r²SCAN predicts that RbLi6(BO3)2F (031) (Pnma) (terminated by 0.5 F (out of Li2B2O2F) over a half-occupied layer of Rb, 0.5 Li (out of 2 Li), 1.5 Li (out of 2 Li), a half-occupied layer of Rb, O, LiO, O, Li2B2O2F0.5 (out of Li2B2O2F) and LiO, from the bulk band edges) has an ionization potential of 5.24 eV.
HSE06 predicts that the (11-20) surface of La3CuSnS7 (P63) (ending in La over La and 2 S, from the bulk band edges) has an ionization potential of 4.36 eV.
r²SCAN gives cubic boron arsenide (100) (terminated by a half-occupied layer of As over B, from the bulk band edges) an ionization potential of 5.15 eV.
r2SCAN+U predicts that the (101) surface of Fe10O11 (P-1) (ending in O over Fe, from the bulk band edges) has an ionization potential of 4.46 eV.
r²SCAN gives disodium cyanamide (20-1) (C2/m) (terminated by N over Na, from the bulk band edges) an ionization potential of 4.55 eV.
HSE06 gives ordered AgAlTe1.5Se0.5 (001) (C2) (terminated by Te over Al, from the bulk band edges) an ionization potential of 5.86 eV.
r²SCAN predicts that praseodymium metaphosphate (010) (C2221) (terminated by 2 O over 2 P, from the bulk band edges) (remark: 4f levels left out) has an ionization potential of 10.41 eV.
r2SCAN+rVV10 predicts that HgCd2Te3 (33-1) (Cc) (terminated by HgCd2Te3 over HgCd2Te3, from the bulk band edges) has an ionization potential of 5.35 eV.
r2SCAN+rVV10 gives alpha-germanium selenide (100) (Pnma) (terminated by Ge over Se, from the bulk band edges) an ionization potential of 4.87 eV. Experiment gives it an ionisation energy of 5.12 eV (orthorhombic layered, (100) face, UPS).
r²SCAN gives the (010) surface of Ba3Zn6Si4TeO20 (C2/m) (ending in half a plane of O over Ba3TeO4, from the bulk band edges) an ionization potential of 5.42 eV.
r²SCAN predicts that KNOF2 (100) (Pnma) (terminated by N over O, from the bulk band edges) has an ionization potential of 6.69 eV.
HSE06 gives the (010) surface of RuSbAs (Pmn21) (ending in Sb over Ru, from the bulk band edges) an ionization potential of 5.33 eV.